LAK run on 3R-MoSe2 (R3m), +2% uniaxial strain along [0001], other dimensions held finished: calculated band gap = 1.22 eV [experiment: MoSe2 (3-layer polytype, R3m): optical gap = 1.4 eV (nanostructure, 2 layers, 4 K, photoluminescence)]